Computed values

crystal	symmetry	system	method	remark	result	experiment
magnesium chromite	Fd-3m, no. 227	-	DSH	not the ground state	net magnetic moment 0.86 μB per atom	-
Mn6NiBi2	P-62m, no. 189	-	LDA (VWN)	not the ground state	density of states within about 0.2 eV of the Fermi level 1.081 states/eV per atom; spin polarisation near the Fermi level -31.52 %; largest spin moment on one atom 3.159 μB	-
ZrSn2	P6422	-	GGA-PBEsol	-	volume 22.0 Å³ per atom	-
PtTeO	P4/nmm, no. 129	lattice parameters set to NiTeO values	DFT-LDA	-	density of states within about 0.4 eV of the Fermi level 0.524 states/eV per atom	-
NiCdF6	R-3	-	PET-OMat-S (machine-learned potential)	-	elastic constant C44 29.71 GPa; Poisson's ratio (Hill average) 0.263; longitudinal speed of sound in a polycrystal 3.285 km/s; transverse speed of sound in a polycrystal 1.862 km/s; elastic Debye temperature 260.7 K	-
CsNa2TaSe3O	Cm	at 1 GPa	mTASK	-	theoretical band gap 3.89 eV	-
Sr4Sb2Se	I4/mmm	-	HSE	-	formation energy -1.30 eV per atom	-
HfAl2F8	C2/m, no. 12	-	HSE	-	shortest distance from Hf to its first shell of neighbours 1.995 Å; longest distance from Hf to its first shell of neighbours 1.999 Å	-
HfZrS2Se2	P2/m	-	HSE06+D3(BJ)	-	theoretical smallest direct gap 1.393 eV	-
Ba2AuN	R3m, no. 160	-	PBEsol+D3(BJ)	-	theoretical band gap 0.80 eV	-
Te3As4	R-3m, no. 166	uniaxial strain ε = -3% along [0001]	r2SCAN+D3(BJ)	-	theoretical band gap 0.00 eV	-
Al4GaP5	I-4	-	PBEsol+D3	-	formation energy -0.53 eV per atom	-
L12 TiPd3	-	-	HSE	-	elastic constant C44 115.1 GPa; Poisson's ratio (Hill average) 0.301; longitudinal speed of sound in a polycrystal 5.547 km/s; transverse speed of sound in a polycrystal 2.958 km/s; elastic Debye temperature 401.9 K	-
ordered Ca2AlGeAs0.5P0.5	Pm, no. 6	-	r²SCAN	-	mean distance from the Ca site to its first shell of neighbours 3.062 Å	-
SrPb2SnTe3S	Pm	-1% uniaxial strain along [100]	HLE17	-	theoretical band gap 1.27 eV	-
YIn2AlN4	I4/mmm, no. 139	-	r²SCAN	-	lattice constant a 4.694 Å; lattice constant c 8.894 Å; density 6.805 g/cm³; mean distance to the nearest neighbour 2.149 Å	-
BeCdHgSe3	P3m1, no. 156	-1% (0001) biaxial strain	HSE	-	lattice constant a 4.068 Å; lattice constant c 10.34 Å; density 6.263 g/cm³; mean distance to the nearest neighbour 2.435 Å; shortest distance from Se to its first shell of neighbours 2.184 Å; longest distance from Se to its first shell of neighbours 2.631 Å	-
W5Ir	Cmmm	-	GGA-PBEsol	-	formation energy 0.11 eV per atom	-
Au2CdGeSe3Te	Cm, no. 8	-	HSE	doubtful	theoretical smallest direct gap 0.377 eV	-
NaBaTiBiO6	F-43m, no. 216	+1% biaxial strain in (001), no Poisson relaxation	r²SCAN	-	energy relative to the unstrained cell 2.642 meV/atom; mean in-plane stress, positive in tension 3.529 GPa	-
AlB2-type manganese diboride	P6/mmm, no. 191	-	GGA-PBEsol	not the ground state	bulk modulus 285 GPa	bulk modulus 169.9 GPa (powder, X-ray diffraction in a diamond anvil cell)
Ca5Pt2Sn	I4/mcm	on the lattice of Sr5Pt2Sn	SevenNet-l3i5 (machine-learned potential)	-	shear modulus (Hill average) 8.05 GPa; Young's modulus (Hill average) 20.40 GPa; elastic constant C11 27.74 GPa; elastic constant C12 14.64 GPa; elastic constant C13 7.45 GPa; elastic constant C33 20.50 GPa	-
Nb8Os	I4/mmm, no. 139	-	GFN1-xTB (tight binding)	-	volume 18.2 Å³ per atom	-
Mo3Se2S2	C2/m, no. 12	lattice parameters set to Bi3Se2S2 values	SCAN+rVV10	-	density of states within about 0.2 eV of the Fermi level 0.265 states/eV per atom; spin polarisation near the Fermi level 100 %; largest spin moment on one atom 3.470 μB	-
CsSrBi	P4/nmm, no. 129	-	mBJ	-	onset of strong absorption (10 per μm) 2.327 eV; reflectance at 589 nm 27.89 %; refractive index at 589 nm 3.223; extinction coefficient at 589 nm 0.209; refractive index at 193 nm 0.952; extinction coefficient at 193 nm 1.047	-
MgCu2SiS4	Pmn21, no. 31	+1% (001) biaxial strain	GGA-PBEsol	-	mean electron effective mass 0.23 electron masses	-
Sc4PtAu2Ga	R-3m, no. 166	lattice parameters set to Sc4PtCu2Ga values	r²SCAN	-	mean distance to the nearest neighbour 2.783 Å; mean distance from the Au site to its 14 nearest neighbours 3.031 Å	-
Ca2Ir4InGe3	P-4m2, no. 115	-	HSE	-	volume 18.6 Å³ per atom	-
Fe3Co4Ni5	Pmm2	+1.5% biaxial strain in the (001) plane, other dimensions held	EAM (force field)	-	energy relative to the unstrained cell 5.085 meV/atom; mean in-plane stress, positive in tension 4.654 GPa	-
CsMg3CdP3	Pmm2, no. 25	lattice parameters set to CsMg3CdAs3 values	MACE-MPA-0 (machine-learned potential)	-	shear modulus (Hill average) 14.46 GPa; Young's modulus (Hill average) 36.40 GPa; Poisson's ratio (Hill average) 0.259; longitudinal speed of sound in a polycrystal 3.808 km/s; transverse speed of sound in a polycrystal 2.173 km/s; elastic Debye temperature 237.2 K	-
V3Ta2Al	P4/mmm	-	PET-OMat-S (machine-learned potential)	-	lowest optical phonon at the zone centre (negative if imaginary) 84.37 cm⁻¹	-
La4In5S13	Pbam	-	DFT-LDA	-	formation energy -1.45 eV per atom	-